First-principles data

zincblende Si0.5Ge0.5 (space group F-43m), +3.6% biaxial strain in the (110) plane; PET-MAD-S 1.6 (machine-learned potential); atomic volume 22.6 Å3/atom
β′-ZnAg; vdW-DF-C09; D(E) averaged from about 0.2 eV below to about 0.2 eV above E_F 0.236 states/eV per atom; average v_F 14.38 10⁵ m/s; G_H 32.98 GPa; Hill-averaged Young's modulus 91.03 GPa; stiffness matrix element C11 133.8 GPa; VRH Poisson's ratio 0.380 [experiment: C11 = 101.9 GPa (ultrasonic pulse-echo data of Matsuo 1980)]
Cu2InAlTe4 (space group I-4), +1.2% uniaxial strain along [110]; PET-OMAD-S (machine-learned potential); atomic volume 28.5 Å3/atom
ordered Hf0.25Zr0.75O2 (space group P-4m2); MACE-MPA-0 (machine-learned potential); atomic volume 11.6 Å3/atom
aluminum orthotantalate (space group Cmmm); LAK (remark: doubtful: it includes the strain energy of another functional's geometry); E_form -3.23 eV per atom
NaCu2 (space group Fd-3m), on the lattice of NaAg2; LDA; bulk modulus K 12 GPa
Mg2SnBr6, 2D sheet; PW91; VBM depth below vacuum 6.47 eV
GaSn2 (space group P2); PBEsol; atomic volume 24.2 Å3/atom
In2GaAlO6 (space group P-6m2); RPBE (remark: doubtful); hole conductivity effective mass (directional harmonic mean) 1.963 m_e
ThNi2P2 (space group P4/nmm), +2.25% biaxial strain in the (100) plane; LDA; D(E) averaged from about 0.2 eV below to about 0.2 eV above E_F 0.455 states/eV per atom
W3MnCo4P4 (space group Pm), +0.8% biaxial strain in the (010) plane; MACE-MPA-0 (machine-learned potential); elastic strain energy 1.509 meV per atom; mean in-plane stress σ_∥ (positive = tensile) 2.509 GPa
PbGe7 (space group P3m1); PET-OMAD-S (machine-learned potential) (remark: without LO-TO splitting); highest-frequency Γ mode without LO–TO splitting 267 cm^-1
GaAl2B3N6 (space group Cm), +3% uniaxial strain along [100]; PBEsol; atomic volume 8.4 Å3/atom
W2MoO9 (space group Cmmm); PW91; atomic volume 15.3 Å3/atom
In2PbP2 (space group Cmcm), +1.6% uniaxial strain along [100], other dimensions held; PBEsol (remark: doubtful: the k-mesh, or the interpolation on it, may be too coarse); D(E) averaged from about 0.2 eV below to about 0.2 eV above E_F 0.314 states/eV per atom
Cu2MgSiO4 (space group P-3m1), at 6 GPa; PBE (remark: doubtful); D(E) averaged from about 0.2 eV below to about 0.2 eV above E_F 0.297 states/eV per atom
CoBi2GeO6 (space group R3), -2.25% biaxial strain in the (0001) plane, other dimensions held; LDA; average distance from each atom to its closest neighbor 1.978 Å; shortest bond length from Ge to its first coordination sphere 1.853 Å; maximum first-shell bond length around germanium 1.913 Å
rutile germanium(IV) oxide (space group P4_2/mnm); PBE; G_H 122.2 GPa; Hill-averaged Young's modulus 305.0 GPa; stiffness matrix element C11 257.3 GPa; stiffness matrix element C12 141.9 GPa; stiffness matrix element C13 150.0 GPa [experiment: shear modulus = 150.9 GPa (rutile, 293 K, Hill average of single-crystal elastic constants, ultrasonic pulse), Young's modulus = 378 GPa (tetragonal), C11 = 337.2 GPa (rutile structure, 298 K), C12 = 188.2 GPa (rutile structure, 298 K), C13 = 187.4 GPa (rutile structure, 298 K)]
ordered TlCl0.5I0.5 (space group Amm2); r2SCAN; calculated bandgap 1.87 eV
sphalerite (zinc monosulfide), +0.8% uniaxial strain along [001]; Stillinger-Weber (force field); elastic strain energy 0.206 meV per atom; uniaxial tensile stress (negative in compression) 0.418 GPa
MoSeTe, 2D sheet; PBE; E_form -0.27 eV per atom
PbSc2ZrO6 (space group R32); rSCAN (remark: doubtful: it includes the strain energy of another functional's geometry); E_form -3.13 eV per atom
Ta3AlC2 MAX phase, +1% biaxial strain in the (0001) plane; PBE; D(E) averaged from about 0.4 eV below to about 0.4 eV above E_F 0.234 states/eV per atom; elastic strain energy 4.019 meV per atom; mean in-plane stress σ_∥ (positive = tensile) 4.498 GPa
LiLaTi2O6 (space group I-42m); PBEsol; calculated bandgap 2.11 eV
In2Ga3AlP6 (space group Cm), at 6 GPa; r2SCAN; atomic volume 19.0 Å3/atom
BaSnCSe (space group R3m), at 2 GPa; optB88-vdW (remark: doubtful); D(E) averaged from about 0.2 eV below to about 0.2 eV above E_F 0.347 states/eV per atom
WNbSSe3, 2D sheet; PBEsol; D(E) averaged from about 0.2 eV below to about 0.2 eV above E_F 0.643 states/eV per atom
Pt2Bi (space group P4/nmm), -1% biaxial strain in the (100) plane; PBE; atomic volume 20.0 Å3/atom
Ni9In3C (space group P4/mmm); MACE-MPA-0 (machine-learned potential); bulk modulus K 156 GPa
GeSi2O6 (space group C2), +1.5% uniaxial strain along [001], other dimensions held; PBE; calculated lowest direct bandgap 4.710 eV
In6TeS2Se3, sheet; WC (remark: doubtful); VBM depth below vacuum 5.95 eV
cadmium dichloride (space group R-3m), +3% biaxial strain in the (0001) plane; PBE+D4; atomic volume 25.8 Å3/atom [experiment: unstrained CdCl2 (R-3m): volume = 24.94 Å³/atom (diffraction)]